{"formula": "monoclinic SnGeS₂", "sg": "Cm", "case": "(001) in-plane biaxial strain of -1.5%", "xc": "LDA", "remark": "doubtful", "length of lattice vector c [Å]": 6.836, "minimum first-shell distance around S [Å]": 2.612, "maximum distance from S to its first-shell neighbors [Å]": 2.856, "lattice strain Δd/d0 of the (001) planes [%]": 1.512}
{"formula": "trigonal GeBi₄Te₇", "sg": "P3̄m1", "xc": "rVV10", "lowest Γ-point phonon frequency excluding acoustic modes (imaginary reported as negative) [cm-1]": 10.02}
{"formula": "rhombohedral Ge₅SiC₂", "sg": "R3m", "xc": "PBEsol", "mean atomic volume [A^3/atom]": 16.6}
{"formula": "alpha-Ga2O3", "sg": "R-3c", "case": "-0.5% biaxial strain in the (11-20) plane", "xc": "PBE", "mean atomic volume [A^3/atom]": 10.0, "observed": "unstrained Ga2O3 (C2/m): volume 10.44 Å³/atom (273 K, diffraction)"}
{"formula": "orthorhombic TaVN₂", "sg": "Amm2", "xc": "vdW-DF-cx", "remark": "doubtful: it includes the strain energy of another functional's geometry", "formation energy from the elements [eV/atom]": -1.56}
{"formula": "trigonal NiCuAl", "sg": "P3m1", "case": "(101̄0) in-plane biaxial strain of +1.2%", "xc": "PBE", "remark": "doubtful: it includes the strain energy of another functional's geometry", "E_strain [meV per atom]": -3.300}
{"formula": "orthorhombic Ba₂SI₂", "sg": "Ibam", "case": "uniaxial ε_[010] = +3%, ε⊥ = 0", "xc": "HSE06@PBE", "calculated band gap [eV]": 3.70}
{"formula": "orthorhombic Ga₅P₃As₂", "sg": "Imm2", "xc": "PBEsol", "theoretical density [g cm⁻³]": 4.658, "mean nearest-neighbour (NN) spacing [Å]": 2.371, "a-axis lattice constant [Å]": 3.910, "lattice parameter b [Å]": 19.54, "length of lattice vector c [Å]": 5.518, "mean distance between the gallium site and the 4 closest atoms [Å]": 2.393}
{"formula": "rhombohedral GaP", "sg": "R3̄m", "case": "biaxially strained by +1% in the (112̄0) plane, cell otherwise fixed", "xc": "r2SCAN", "static εr": 12.4, "observed": "unstrained GaP (cubic, F-43m): static permittivity 11.1"}
{"formula": "monoclinic BiAsSb₆Se₁₂", "sg": "Pm", "case": "(001) in-plane biaxial strain of -0.5%", "xc": "PBE+D3(BJ)", "maximum distance from Bi to its first-shell neighbors [Å]": 2.970, "lattice strain Δd/d0 of the (001) planes [%]": 0.542}
{"formula": "VCr3O6", "sg": "R3", "xc": "PBE+U", "net magnetic moment μ [μB per atom]": 0.10}
{"formula": "SiSe2", "case": "sheet", "xc": "r2SCAN", "in-plane ⟨Y2D⟩ [N/m]": 97.56}
{"formula": "θ-Al2O3", "sg": "C2/m", "case": "+3% biaxial strain in the (001) plane", "xc": "rigid-ion Morse (force field)", "mean atomic volume [A^3/atom]": 9.3, "observed": "unstrained Al2O3 (C2/m): volume 9.37 Å³/atom (diffraction)"}
{"formula": "orthorhombic BaSrZr₂O₆", "sg": "Amm2", "case": "uniaxially strained by +1.2% along [001]", "xc": "LDA", "harmonic average of the effective mass of holes over crystal directions [m_0]": 1.326}
{"formula": "SnC", "sg": "P63mc", "xc": "r2SCAN", "remark": "doubtful", "relative permittivity εr (electronic contribution, averaged over directions)": 9.398, "static refractive index n(0) averaged over directions": 3.066}
{"formula": "orthorhombic WMoIrPt", "sg": "Pmm2", "case": "uniaxially strained by -2% along [001]", "xc": "PBE", "remark": "doubtful", "E_strain [meV per atom]": 9.309}
{"formula": "NiZnN2Cl2", "sg": "Amm2", "xc": "rev-vdW-DF2", "mean atomic volume [A^3/atom]": 15.2}
{"formula": "orthorhombic Nb₂CN", "sg": "Imm2", "xc": "PBE", "mean atomic volume [A^3/atom]": 11.2}
{"formula": "tetragonal AgAuSn", "sg": "I4/mmm", "xc": "r2SCAN", "electronic DOS in a window of about ±0.2 eV centered on the Fermi energy [states/eV per atom]": 0.336}
{"formula": "moissanite-6H (SiC)", "xc": "rVV10", "calculated band gap [eV]": 2.21, "observed": "band gap 3.0 eV (6H, 300 K, indirect)"}
{"formula": "CdZnSeTe", "sg": "P3m1", "case": "+3% biaxial strain in the (10-10) plane", "xc": "PBE", "length of lattice vector c [Å]": 7.365, "theoretical density [g cm⁻³]": 5.236, "mean nearest-neighbour (NN) spacing [Å]": 2.606, "minimum first-shell distance around Te [Å]": 2.676, "maximum distance from Te to its first-shell neighbors [Å]": 2.909, "lattice strain Δd/d0 of the (101̄0) planes [%]": -2.435}
{"formula": "MnCo3", "sg": "Pm-3m", "xc": "SevenNet-0 (machine-learned potential)", "mean atomic volume [A^3/atom]": 10.5}
{"formula": "h-BN", "sg": "P63/mmc", "case": "+1.2% biaxial strain in the (0001) plane", "xc": "LDA (VWN)", "average electron effective mass [m_0]": 0.51}
{"formula": "monoclinic BaSrIn₂O₅", "sg": "Cc", "case": "uniaxially strained by +1.5% along [100]", "xc": "HSE06@PBE", "calculated direct band gap [eV]": 2.176}
{"formula": "trigonal MgSn₂SSe₂", "sg": "P3̄m1", "xc": "r2SCAN", "remark": "without LO-TO splitting", "highest optical phonon frequency at Γ [cm-1]": 255}
{"formula": "white tin (Sn)", "case": "pressure: 1 GPa", "xc": "PBE", "product of resistivity and electron mean free path in the ab plane [10⁻¹⁶ Ω m²]": 7.771, "c-axis resistivity–mean free path product [10⁻¹⁶ Ω m²]": 9.073}
{"formula": "marcasite-type OsP₂", "xc": "CHGNet 0.3.0+D3(BJ) (machine-learned potential)", "mean atomic volume [A^3/atom]": 14.4, "observed": "volume 14.64 Å³/atom (diffraction)"}
{"formula": "IrNiSi2", "sg": "Pmn21", "xc": "r2SCAN", "electronic DOS in a window of about ±0.2 eV centered on the Fermi energy [states/eV per atom]": 0.156}
{"formula": "K2AgGaH6", "sg": "Fm-3m", "case": "at 3 GPa", "xc": "PBEsol", "a-axis lattice constant [Å]": 7.612, "theoretical density [g cm⁻³]": 3.943, "mean nearest-neighbour (NN) spacing [Å]": 2.013}
{"formula": "tetragonal Na₂ScBiSb", "sg": "P4/nmm", "case": "pressure: 1.5 GPa", "xc": "PBEsol", "electronic DOS in a window of about ±0.2 eV centered on the Fermi energy [states/eV per atom]": 0.853}
{"formula": "HfZrS₄", "case": "nanosheet", "xc": "r2SCAN", "CBM depth below vacuum [eV]": 5.22}
{"formula": "hexagonal TaW₃C₂", "sg": "P6₃/mmc", "case": "(101̄0) in-plane biaxial strain of -0.75%", "xc": "PET-OMat-S (machine-learned potential)", "E_strain [meV per atom]": 1.633, "⟨σ∥⟩ (tension positive) [GPa]": -2.805}